r2SCAN+rVV10 predicts that KBOS [#46] has a ΔEf of -1.7 eV per atom.
DFT-r2SCAN gives RbCu₃Br₄ [#3] a volume per atom of 28 Å³ per atom.
a learned potential, on a structure that the potential relaxed and DFT didn't gives BaFe2O4 [R-3] a MLIP-relaxed volume (no DFT relaxation) of 15.19 Å³ per atom, a MLIP formation energy (MLIP-relaxed structure, no DFT relaxation) of -2.101 eV per atom and a MLP-predicted formation energy with respect to competing phases for a structure relaxed by the MLP only, without DFT of 94 meV/atom. When BaFe2O4 (Cmc21) is measured, the volume is 15.47 Å³/atom (diffraction).
DFT-r2SCAN gives Na₂Cd₃Pb [#194] a total magnetic moment per atom of 0.0 Bohr magnetons per atom.
r2SCAN+U gives NaFe₁₁O₁₆ [#5] a volume per atom of 11 Å³ per atom.
DFT-HSE06 predicts that PtIBr [P-1] has a calculated Eg^dir of 2.11 eV.
DFT-r2SCAN gives AgAsO₃ [#148] a total magnetic moment per atom of 0.0 Bohr magnetons per atom.
DFT-r2SCAN gives Li₃GaB₂O₆ [#122] a calculated Eg^dir of 6.16 eV.
DFT-PBE predicts that ThCoSb [F-43m] has a volume per atom of 23 Å³ per atom.
DFT-r2SCAN predicts that Ni₂₀Al₃B₆ [#225] has a volume per atom of 10 Å³ per atom.
r2SCAN+U, with Eu²⁺ and U = 5 eV predicts that CaEu₂H₅Br [#160] has a position of the lowest unoccupied 4f level (r2SCAN+U) of 8.8 eV and a top of the occupied 4f states (r2SCAN+U) of -1.5 eV.
DFT-r2SCAN predicts that perovskite NdScO₃ has a ΔEf of -3.8 eV per atom.
DFT-r2SCAN predicts that Th₃NiRh₂ [#63] has a total magnetic moment per atom of 0.0 Bohr magnetons per atom.
DFT-PBE gives CsNaLu₃F₁₁ [#187] a total magnetic moment per atom of 0.0 Bohr magnetons per atom.
DFT-r2SCAN predicts that Zr₂Ir₃Sn [#166] has a density of 13.68 g cm⁻³, an energy of cohesion of 6.65 eV per atom and a DOS at EF of 0.50 per eV per atom.
DFT-r2SCAN gives Ra₃Sm₄O₉ [#174] a volume per atom of 19 Å³ per atom.